hexagonal scandium vanadium molybdenum carbide Sc2VMoC4 in P-6m2, #187 by DFT (r2SCAN) -> formation energy -0.59 eV per atom
UBeSi in P63/mmc by DFT (r2SCAN) -> formation energy -0.37 eV per atom
Eu2SiO4 in C2/m by DFT (r2SCAN) -> largest atomic moment 6.71 μB, magnetisation 1.68 T, lead of parallel spins over the best other order 3 meV per magnetic atom; vs experimental value: Eu2SiO4 (P21/c): ordered moment 6.45 μB (for Eu, saturation magnetization per Eu ion); Eu2SiO4 (orthorhombic, Pnma): saturation moment per atom 1.71 μB (powder, 0 K)
orthorhombic lead zinc tungstate (Pb2ZnWO6) in Pmn21, #31 by r²SCAN+rVV10 -> formation energy -1.84 eV per atom
FeWN2 in P63/mmc, transition: Néel by PBE force theorem -> Curie-Weiss temperature by the force theorem -97 K
monoclinic IrPSe in P21/c, #14, spin-paired calculation by DFT (r2SCAN) -> volume 16.5 Å³ per atom
galena (PbS) in Fm-3m by r²SCANh -> theoretical band gap 1.02 eV; vs experimental value: band gap 0.41 eV (powder, diffuse reflectance)
hexagonal Sr-Ir-Sn compound SrIrSn in P-62m, #189 by DFT (r2SCAN) -> volume 23.2 Å³ per atom
tetragonal thallium lead fluoride Tl3PbF5 in P4/nmm, #129 by PBEsol, on the structure from r²SCAN+rVV10, of the electrons alone -> refractive index in PBEsol 2.064, birefringence in PBEsol 0.102
orthorhombic iron nickel boride FeNiB2 in Amm2, #38 by DFT (r2SCAN) -> density 7.10 g/cm³, energy above competing phases -7 meV/atom, cohesive energy 5.69 eV/atom, states at Fermi level 0.28 per eV per atom
γ-yttrium pyrosilicate by DFT (r2SCAN) -> formation energy -3.50 eV per atom
monoclinic Na4Al3Si3O13 in C2, #5 by DFT (r2SCAN) (remark: the magnetic order is undecided) -> magnetic moment 0.04 μB per atom
orthorhombic molybdenum telluride MoTe3 in Imm2, #44 by r²SCAN+D4 -> density 5.14 g/cm³, energy above competing phases 354 meV/atom, states at Fermi level 0.53 per eV per atom
tetragonal rubidium nickel palladium fluoride Rb2NiPdF6 in P4/mmm, #123 by hybrid DFT (HSE06) -> theoretical least direct gap 3.71 eV, density 4.97 g/cm³
rhombohedral titanium tantalum gallium carbide TiTaGaC in R3m, #160 by DFT (r2SCAN) -> volume 13.8 Å³ per atom
tetragonal potassium europium manganese oxide KEuMn2O6 in P4/mmm, #123 by DFT (r2SCAN) -> volume 10.7 Å³ per atom
orthorhombic titanium tungsten boride TiWB4 in Immm, #71 by DFT (PBE) -> formation energy -0.64 eV per atom
Ti4Ni3 in P6/mmm by DFT (r2SCAN) -> formation energy -0.32 eV per atom
tetragonal europium iridium phosphide EuIr3P in P4/nmm, #129 by DFT (r2SCAN) -> density 14.84 g/cm³, energy above competing phases 49 meV/atom, cohesive energy 6.07 eV/atom, states at Fermi level 0.79 per eV per atom
rhombohedral aluminum vanadium oxide Al3V3O8 in R-3m, #166 by r²SCAN+U -> volume 9.8 Å³ per atom
Rb3Mn2Cl7 in I4/mmm by r²SCAN+U+rVV10 -> volume 27.5 Å³ per atom; vs experimental value: volume 28.21 Å³/atom (diffraction)
MgScReO6 in P-1 by r²SCAN+rVV10 -> bulk modulus 59 GPa
tetragonal Bi3O2S3 in I4/mmm, #139 by r²SCAN+rVV10 -> volume 20.5 Å³ per atom; vs experimental value: volume 20.31 Å³/atom (diffraction)
tetragonal aluminium arsenate (AlAsO4) in I41md, #109 by diffusion Monte Carlo on cohesion (with LDA's fixed nodes) -> cohesive energy by diffusion Monte Carlo 5.12 eV per atom
Ti2NH in I41/amd by DFT (r2SCAN) -> magnetic moment 0.00 μB per atom
K4HgP2 in R-3m by r²SCAN+rVV10 -> density 2.84 g/cm³, cohesive energy 2.13 eV/atom
RbMnCl3 in Pm-3m, transition: Néel by r²SCAN linear response, Monte Carlo -> Néel temperature by linear response 144 K; vs experimental value: Néel temperature 112.5 K (cubic, high-pressure phase)
orthorhombic radium cerium oxide RaCeO3 in Imma, #74 by DFT (r2SCAN) -> density 7.75 g/cm³, energy above competing phases -33 meV/atom, cohesive energy 6.16 eV/atom
orthorhombic vanadium cobalt boride V3CoB2 in Amm2, #38 by DFT (r2SCAN) -> magnetic moment 0.36 μB per atom
orthorhombic lithium chromium technetium oxide LiCrTcO4 in C2221, #20 by r²SCAN+U -> density 5.02 g/cm³, energy above competing phases 1 meV/atom
tetragonal NbI4F in I4/m, #87 by r²SCAN+rVV10 -> formation energy -1.07 eV per atom
orthorhombic trititanium pentoxide (Ti3O5) in Cmc21, #36 by r²SCAN+U -> largest atomic moment 0.66 μB, magnetisation 0.00 T, lead of parallel spins over the best other order -6 meV per magnetic atom